Calculated properties

vacancy-ordered double perovskite rubidium hexachloropalladate in Fm3̄m, #225 by HSE => calculated least direct gap 2.59 eV, density 3.16 g/cm³, energy above competing phases -49 meV/atom
Pb₂ZnWO₆ (lead zinc tungstate) in Fm3̄m, #225 by HSE => calculated least direct gap 3.88 eV
lanthanum thorium nitride LaTh₃N₅ in R3m, #160 by HSE => calculated least direct gap 2.60 eV
Cs₂PbCl₆ (cesium hexachloroplumbate(IV)) in Fm3̄m, #225 by HSE => calculated least direct gap 2.44 eV
ReTeSe in P1̄, #2 by HSE => calculated least direct gap 1.51 eV
bismuth cadmium oxide Bi₂CdO₄ in R3̄m, #166 by HSE06+D3 => calculated least direct gap 3.55 eV, density 8.07 g/cm³, energy above competing phases 175 meV/atom
BiZnO₂Cl in Pmmn, #59 by HSE => calculated least direct gap 2.85 eV
YSc(PO₄)₂ in I4̄m2, #119 by r²SCAN => calculated least direct gap 4.94 eV
Pb₃V₂O₈Cl₂ in P2/c, #13 by HSE => calculated least direct gap 2.00 eV
1T-Sc₂CCl₂ in P3̄m1, #164 by r²SCAN => calculated least direct gap 1.46 eV
Rb2CaZnH6 in Fm-3m by HSE => calculated least direct gap 3.82 eV
trirutile-type magnesium bismuthate by HSE => calculated least direct gap 1.04 eV [measured: band gap = 1.61 eV (trirutile)]
platinum iridium chloride PtIrCl₈ in C2/m, #12 by HSE => calculated least direct gap 1.99 eV
Ga₄As₂Se₃ in Imm2, #44 by HSE => calculated least direct gap 1.51 eV
KNO2 in Imm2 by HSE => calculated least direct gap 4.62 eV
La2LuScO6 in R3 by HSE => calculated least direct gap 5.78 eV
ordered ScOI₀.₅Br₀.₅ in C2/m, #12 by HSE06+D3 => calculated least direct gap 4.10 eV, density 4.53 g/cm³, energy above competing phases -3 meV/atom
LuOF (lutetium oxyfluoride) in F4̄3m, #216 by HSE => calculated least direct gap 7.38 eV, density 9.37 g/cm³
NaYF₄ (sodium yttrium fluoride) in P4/nbm, #125 by HSE => calculated least direct gap 9.34 eV
potassium silver phosphide K₂AgP in Cmcm, #63 by HSE => calculated least direct gap 1.93 eV
HoOF in F-43m by HSE (remark: 4f levels left out) => calculated least direct gap 7.75 eV
BaSeO₃ (barium selenite) in P2₁/m, #11 by r²SCAN => calculated least direct gap 4.36 eV
B2SeS2 in I41md by HSE => calculated least direct gap 3.00 eV
SrHfO₃ (strontium hafnate) in Pnma, #62 by HSE => calculated least direct gap 5.85 eV [measured: SrHfO3 (Pnma): band gap = 6.1 eV (film, spectroscopic ellipsometry)]